Computed values

| Formula | Space group | Case | Theory | Remark | Result | expt. |
|---|---|---|---|---|---|---|
| Hf2TiS3Se3 | Cm | sheet, 2 layers | r2SCAN+D3(BJ) | - | ionization potential (IP) 5.95 eV | - |
| MoAlB MAB phase | - | - | WC | doubtful: it includes the strain energy of another functional's geometry | heat of formation -0.47 eV atom⁻¹ | formation enthalpy -132 kJ/mol, or -0.456 eV/atom (layered orthorhombic MoAlB, ceramic, 298 K, thermal analysis and calorimetry with literature data for MoB and Al) |
| La₂YSe₃ | Immm | - | PBEsol | - | average DOS within approximately ±0.4 eV of the Fermi level 0.552 states/eV per atom; orientationally averaged unscreened plasma frequency 5.360 eV; direction-averaged ρλ 12.29 10⁻¹⁶ Ω m²; energy of mixing ΔE_mix (reference states: LaSe and YSe, both in space group Fm3̄m) 10.03 meV atom⁻¹ | - |
| HfSeTe | P3̄m1 | - | LDA | - | volume per atom 25.7 Å³ per atom | - |
| Ba₃P | P3̄1m | lanthanum dopant on a barium site (La_Ba), 1 in 18 | BLYP | - | average DOS within approximately ±0.4 eV of the Fermi level 0.885 states/eV per atom | - |
| stage-2 lithiated graphite (LiC₁₂) | - | - | PBE+D3(BJ) | - | heat of formation -0.07 eV atom⁻¹ | - |
| potassium hexafluororhodate(IV) | - | (101̄0) slab, about 10 Å thick | HSE06 | - | net magnetic moment μ 0.11 μB/atom | - |
| ordered Mg₀.₅Cd₀.₅Cl₂ | C2/m | 2D sheet, 2 layers | PBEsol+D3 | - | energy of cleavage 0.25 J m-2 | - |